First-principles data

PET-OMat-S (machine-learned potential) gives RuIr3 [Pm-3m] (same cell size and shape as FeIr3) a bulk modulus B of 384 GPa. As measured, unstrained Ir0.75Ru0.25 (alloy, Fm-3m) has a bulk modulus of 332 GPa (X-ray diffraction in a diamond anvil cell).